Calculated properties

When Fe13Sn3 (Pm-3m) is calculated with r2SCAN, the atomic volume is 13.3 Å3/atom.
When TcPdAl2 (P4/mmm) is calculated with r2SCAN, the atomic volume is 13.9 Å3/atom.
When As₆Ni₁₇O₃₂ (No. 10) is calculated with r2SCAN+U, the atomic volume is 10.3 Å3/atom.
When Y6C2N (C2/m) is calculated with r2SCAN+D4, the atomic volume is 22.2 Å3/atom.
We ran r2SCAN on B₆LaPd₁₂ (No. 36) and found that its atomic volume is 13.5 Å3/atom.
We ran HSE06 on Ca5Ti2N6 (C2/c) and found that its atomic volume is 16.0 Å3/atom.
When O₃SrTi (No. 194) is calculated with r2SCAN, the atomic volume is 12.3 Å3/atom. Experiment gives O3SrTi (Pm-3m) a volume of 11.91 Å³/atom (diffraction).
We ran r2SCAN on GeN₂Ti₃ (No. 194) and found that its atomic volume is 11.6 Å3/atom.
When Au₂BaSe₄Si (No. 23) is calculated with r2SCANh, the atomic volume is 27.8 Å3/atom.
When Cu₂PSe₃ (No. 14) is calculated with r2SCAN+rVV10, the atomic volume is 21.5 Å3/atom.
When Cu₂GaTi (No. 225) is calculated with r2SCAN, the atomic volume is 13.2 Å3/atom.
When In₃₁PdSb₃₂ (No. 215) is calculated with r2SCAN+rVV10, the atomic volume is 34.4 Å3/atom.
We ran r2SCAN on HfNiSi₂ (No. 129) and found that its atomic volume is 14.8 Å3/atom.
When Ge₂HoMn₂ (No. 139) is calculated with r2SCAN, the atomic volume is 17.9 Å3/atom.
When Al₈BiCd₈Sb₇Te₈ (No. 1) is calculated with HSEsol, the atomic volume is 31.2 Å3/atom.
When Sc8N7 (Fm-3m) is calculated with r2SCAN, the atomic volume is 12.2 Å3/atom.
We ran r2SCAN on Pt₁₅Si₈Zn (No. 119) and found that its atomic volume is 15.5 Å3/atom.
We ran PBEsol on Al₁₇La₂ (No. 166) and found that its atomic volume is 18.3 Å3/atom.
When CdI2-type S₂Si (No. 164) is calculated with optB86b-vdW, the atomic volume is 18.3 Å3/atom. Experimentally, S2Si (I-42d) has a volume of 21.34 Å³/atom (diffraction).
We ran r2SCAN+rVV10 on AgRbS₄Y₂ (No. 63) and found that its atomic volume is 24.3 Å3/atom.
We ran r2SCANh on N₃Sr₂Ta (No. 15) and found that its atomic volume is 17.7 Å3/atom. Measurements on it find a volume of 17.68 Å³/atom (diffraction).
When O₅Y₂Zr (No. 14) is calculated with r2SCAN, the atomic volume is 15.7 Å3/atom.
We ran r2SCAN+rVV10 on GaY (No. 63) and found that its atomic volume is 23.6 Å3/atom. When GaY (Cmcm) is measured, the volume is 23.79 Å³/atom (diffraction).
When BiGe₄Te₅ (No. 71) is calculated with r2SCAN+rVV10, the atomic volume is 27.6 Å3/atom.